DFT results

Nb3Au2 (I4/mmm)
functional: r²SCAN
cell volume per atom: 18 Å³/atom
observed: volume 17.34 Å³/atom (diffraction)